BaPbTi2O6 (Amm2, #38) by SCAN → electron effective mass 0.82 m_e
BaBe3O4 (P-62c, #190) by MACE-MPA-0 (machine-learned potential) → volume 11.1 Å³/atom
HfZr2GeO8 (Amm2, #38) by GGA-PBEsol → electron effective mass 0.60 m_e
macedonite (lead titanium oxide), biaxially strained by +2% in the (001) plane, cell otherwise fixed by r²SCAN → calculated band gap 2.21 eV
ordered Ga0.125Al0.875N (P3m1, #156) by GGA-PBE → lattice constant a 3.139 Å, lattice constant c 20.19 Å, density 3.571 g/cm³, mean distance to the nearest neighbour 1.909 Å, shortest distance from Al to its first shell of neighbours 1.904 Å, longest distance from Al to its first shell of neighbours 1.913 Å
Sb2S3 (R-3m), +2.4% biaxial strain in the (0001) plane, other dimensions held by r2SCAN+D3(BJ) → energy relative to the unstrained cell 10.84 meV/atom, mean in-plane stress, positive in tension 2.896 GPa
Rh6B2Sn5 (P-62m, #189), +1.6% uniaxial strain parallel to [11-20] by rSCAN → calculated band gap 0.00 eV
PbPtF6 (R-3m, #166) by GGA-PBEsol → calculated band gap 1.75 eV
InNiSb (Pna21, #33) by GGA-PBE → volume 21.3 Å³/atom
BiPd (P63/mmc) by GGA-PBEsol → volume 22.1 Å³/atom [measured: volume 22.04 Å³/atom (diffraction)]
ordered WS1.25Se0.75 (Pm, #6), Pm-ordered, unlike-pair fraction 25% by GGA-PBEsol → calculated band gap 0.72 eV
ordered Mo0.375W0.625N (P-3m1, #164) by r²SCAN → calculated band gap 0.00 eV
silicon carbide (P3m1, #156) by GGA-PBEsol → density 3.204 g/cm³, mean distance to the nearest neighbour 1.888 Å, lattice constant a 3.084 Å, lattice constant c 12.62 Å, shortest distance from Si to another atom 1.888 Å [measured: SiC (hexagonal, P63mc): density 3.17 g/cm³ (single crystal)]
Eu2Cu4GeSi3 (P4mm, #99) by PBE+U → formation energy -0.40 eV/atom
monoclinic hafnium dioxide by r²SCAN → volume 11.5 Å³/atom [measured: volume 11.53 Å³/atom (diffraction)]
ordered InCl0.75Br0.25 (P4/mmm, #123) by TPSS (remark: doubtful: it includes the strain energy of another functional's geometry) → formation energy -0.74 eV/atom
ordered Mo0.75W0.25Si2 (Immm, #71), +0.5% (010) biaxial strain by r²SCAN → density of states within about 0.4 eV of the Fermi level 0.091 states/eV per atom, energy relative to the unstrained cell 0.977 meV/atom, mean in-plane stress, positive in tension 2.506 GPa
TiRu3O8 (C2/m, #12), -2% uniaxial strain parallel to [001] by r²SCAN → lattice constant a 9.182 Å, lattice constant b 6.127 Å, lattice constant c 4.458 Å, density 6.345 g/cm³, mean distance to the nearest neighbour 1.937 Å, shortest distance from O to its first shell of neighbours 1.935 Å
CoNiSi4 (P4/mmm), -1.5% biaxial strain in the (001) plane by GGA-PBEsol → volume 12.5 Å³/atom
CuCoPtNi (Pmmm, #47) by MS2 → magnetic moment 0.76 μB/atom
Ba3HfTi2O9 (P4/mmm, #123), external pressure of 15 GPa by PET-MAD-S 1.6 (machine-learned potential) → volume 12.4 Å³/atom
ordered In0.4Ga0.6P (R3m, #160) by optB88-vdW → calculated smallest direct gap 0.699 eV [measured: In0.4Ga0.6P (alloy, F-43m): optical gap 1.85 eV (continuous film 3-3.5 nm thick on GaP(111), ion-implanted and annealed, light absorption edge extrapolation)]
laffittite (AgHgAsS3), -0.8% (010) biaxial strain by GGA-PBE → volume 23.4 Å³/atom [measured: unstrained AgHgAsS3 (Cc): volume 21.86 Å³/atom (diffraction)]
PtPdGe2 (P21/m, #11) by PET-OMat-S (machine-learned potential) → formation energy -0.47 eV/atom
CoNi2B3 (C2/m, #12) by r²SCAN → volume 7.8 Å³/atom
CdZn5O6 (Cm, #8), -4.5% (010) biaxial strain by CHGNet 0.3.0+D3(BJ) (machine-learned potential) → volume 12.4 Å³/atom
CsMn2O3 (R-3m, #166) by PBE+U → calculated gap between filled and empty bands at the mesh's k-points, which can be wider than the band gap (0 if under 0.1 eV) 0.17 eV
Ti2Pt3Se10 (P-3m1, #164) by PBE+D3(BJ) (remark: doubtful) → density of states within about 0.4 eV of the Fermi level 0.305 states/eV per atom
PdFe (R-3m, #166) by GGA-PBE (remark: not the ground state) → density of states within about 0.4 eV of the Fermi level 1.148 states/eV per atom, largest spin moment on one atom 2.530 μB [measured: PdFe (CuAu (L1_0) type, ordered, P4/mmm): ordered moment 2.9 μB (for Fe, extrapolated to 0 K, neutron diffraction and magnetization)]
InGa2P2Bi (P3m1, #156) by PET-OMAD-S (machine-learned potential) → lowest optical phonon at the zone centre (negative if imaginary) 34.50 cm⁻¹
Ga2BP3 (Imm2, #44), -1.5% (001) biaxial strain by PBEsol+D3(BJ) → calculated band gap 0.64 eV
Bi2ScIn3N6 (C2, #5), in the unit cell of Y2ScIn3N6 by r²SCAN → mean distance to the nearest neighbour 2.276 Å, mean distance from the Bi site to its 6 nearest neighbours 2.434 Å